We ran DFT-HSE06 on N substituting for O (site 5 of 5) in Lu2Si2O7 (P21/m) (1 in 28) and found that its cell parameter a is 5.039 Å, its lattice constant b is 7.955 Å, its length of lattice vector c is 7.302 Å, its mean distance between the dopant and the closest atom is 1.699 Å and its change in cell volume per atom is 0.744 %.
When silicon substituting for germanium (Si_Ge) (4-fold site) in monoclinic Y₂Ru₃Ge₅ (C2/c) (sublattice concentration 1/20) is calculated with DFT-r2SCAN, the cell parameter a is 13.65 Å, the lattice constant b is 9.827 Å, the length of lattice vector c is 5.740 Å, the average bond length at the dopant site (4 nearest neighbors) is 2.429 Å and the change in cell volume per atom is -0.379 %.
We ran DFT-r2SCAN on AuSn3Sb (P21/c) and found that its cell parameter a is 10.33 Å, its lattice constant b is 4.466 Å, its length of lattice vector c is 12.46 Å, its density ρ is 8.007 g cm⁻³, its average distance from each atom to its closest neighbor is 2.769 Å and its β (conventional cell) is 103.2 degrees.
We ran DFT-r2SCAN on arsenic substituting for selenium (As_Se) in monoclinic CuIn₂S₂Se₂ (C2) (sublattice concentration 1/10) and found that its cell parameter a is 7.512 Å, its lattice constant b is 11.79 Å, its length of lattice vector c is 5.429 Å and its change in cell volume per atom is -0.640 %.
When MgSc4AgZn2 (C2/m) is calculated with DFT-r2SCAN, the cell parameter a is 8.367 Å, the lattice constant b is 4.824 Å, the length of lattice vector c is 8.382 Å, the density ρ is 4.611 g cm⁻³, the average distance from each atom to its closest neighbor is 2.897 Å and the mean Mg–neighbor distance (14 nearest neighbors) is 3.143 Å.
We ran r2SCAN+rVV10 on selenium substituting for sulfur (Se_S) (next to 3 Mo) in hexagonal WMo₃S₄Te₄ (P-6m2) (sublattice concentration 1/16) and found that its cell parameter a is 3.343 Å, its length of lattice vector c is 26.79 Å, its average bond length at the dopant site (3 nearest neighbors) is 2.560 Å and its change in cell volume per atom is 0.458 %.
When orthorhombic TaAu₅ (Amm2) is calculated with DFT-PBEsol, the cell parameter a is 4.782 Å, the lattice constant b is 2.816 Å, the length of lattice vector c is 15.15 Å, the density ρ is 18.98 g cm⁻³, the average distance from each atom to its closest neighbor is 2.816 Å and the min. internuclear distance is 2.816 Å.
When tin substituting for silicon (Sn_Si) (site 5 of 8) in monoclinic GeSi₈C (Cm) (2.08% Sn doping) is calculated with DFT-r2SCAN, the cell parameter a is 19.41 Å, the lattice constant b is 3.710 Å, the length of lattice vector c is 5.254 Å, the average bond length at the dopant site (4 nearest neighbors) is 2.516 Å and the change in cell volume per atom is 0.965 %.
We ran DFT-HSE06 on rock-salt MgSe (Fm-3m) and found that its cell parameter a is 5.456 Å, its density ρ is 4.224 g cm⁻³, its average distance from each atom to its closest neighbor is 2.728 Å and its mean Se–neighbor distance (6 nearest neighbors) is 2.728 Å. When MgSe (Fm-3m) is measured, a = 5.45 Å (rock-salt, 298 K) and the density is 4.21 g/cm³ (rock salt).
We ran DFT-r2SCAN on YB4 (P4/mbm) and found that its cell parameter a is 7.103 Å and its length of lattice vector c is 4.018 Å. In the lab, it shows a = 7.111, c = 4.017 Å.
When scandium substituting for titanium (Sc_Ti) in rock-salt TiN (Fm-3m) (12.5% Sc doping) is calculated with DFT-r2SCAN, the cell parameter a is 4.270 Å, the average bond length at the dopant site (6 nearest neighbors) is 2.171 Å and the change in cell volume per atom is 2.143 %.
When niobium substituting for hafnium (Nb_Hf) in monoclinic HfSe₃ (P2₁/m) (sublattice concentration 1/8) is calculated with rVV10, the cell parameter a is 5.408 Å, the lattice constant b is 3.747 Å, the length of lattice vector c is 9.498 Å, the average bond length at the dopant site (8 nearest neighbors) is 2.747 Å and the change in cell volume per atom is -2.010 %.